DFT (PBEsol) run on SiGe [Cm], under 3 GPa pressure (remark: without LO-TO splitting) finished: top optical phonon = 494 cm-1; vs measured: Si0.5Ge0.5 (diamond-type random alloy, Fd-3m): highest zone-centre phonon 490 cm⁻¹ (film, 300 K, Raman scattering)
PET-OMat-S (machine-learned potential) run on ErCu₄Zn [F-43m] (remark: without LO-TO splitting) finished: top optical phonon = 297 cm-1
DFT (PBEsol) run on Cs₂CdO₂ [I4/mmm] (remark: without LO-TO splitting) finished: top optical phonon = 628 cm-1
hybrid DFT (HSE06) run on SrAgCuGe₂ [I-4m2] (remark: without LO-TO splitting) finished: top optical phonon = 215 cm-1
PET-OMAD-S (machine-learned potential) run on Hg2SeTe [P3m1] (remark: without LO-TO splitting) finished: top optical phonon = 168 cm-1
r2SCAN+D3(BJ) run on InGeS₃ [P-31m] (remark: without LO-TO splitting) finished: top optical phonon = 376 cm-1
r2SCAN+D3(BJ) run on ReSeTe [Pm] (remark: without LO-TO splitting) finished: top optical phonon = 263 cm-1
DFT (PBEsol) run on AgAlSe₂ [P-4m2] (remark: without LO-TO splitting) finished: top optical phonon = 385 cm-1
rVV10 run on ZrMo2O8 [C2/m], +2.25% shear strain between [100] and [010] (remark: without LO-TO splitting) finished: top optical phonon = 955 cm-1
DFT (LDA) run on Rb₂HfCl₄Br₂ [I4/m] (remark: without LO-TO splitting) finished: top optical phonon = 322 cm-1
DFT (r2SCAN) run on Ti₂PdSb₃ [P-4m2], lattice fixed to that of Hf₂PdSb₃ (remark: without LO-TO splitting) finished: top optical phonon = 187 cm-1
DFT (PBEsol) run on Ca₄Cu₃AuGa₂ [Cm] (remark: without LO-TO splitting) finished: top optical phonon = 214 cm-1
DFT (r2SCAN) run on Ba₄PoTe₃ [Pm-3m] (remark: without LO-TO splitting) finished: top optical phonon = 97 cm-1
PBEsol+U run on CaZnOS [P6₃mc] (remark: without LO-TO splitting) finished: top optical phonon = 614 cm-1
DFT (PBEsol) run on NiGaP [F-43m] (remark: without LO-TO splitting) finished: top optical phonon = 229 cm-1
hybrid DFT (HSE06) run on AuGeSb [P2₁3] (remark: without LO-TO splitting) finished: top optical phonon = 202 cm-1